{"formula": "Cu(100) slab", "sg": "Fm-3m", "case": "no reconstruction", "xc": "PBEsol", "remark": "not checked against measurements", "vacuum work function [eV]": 4.64, "experiment": "work function = 4.65 eV (fcc, (100) face, UPS)"}
{"formula": "TiSi2", "sg": "Fddd", "case": "(011) surface, outer planes as cut: Si2/Ti2/Si2/Si2 at depths of 0.0/1.0/1.9/3.0 Å, axes: 4.8 × 8.3 × 8.5 Å", "xc": "rev-vdW-DF2", "remark": "not checked against measurements", "vacuum work function [eV]": 5.03, "experiment": "TiSi2 (Fddd): work function = 3.95 eV"}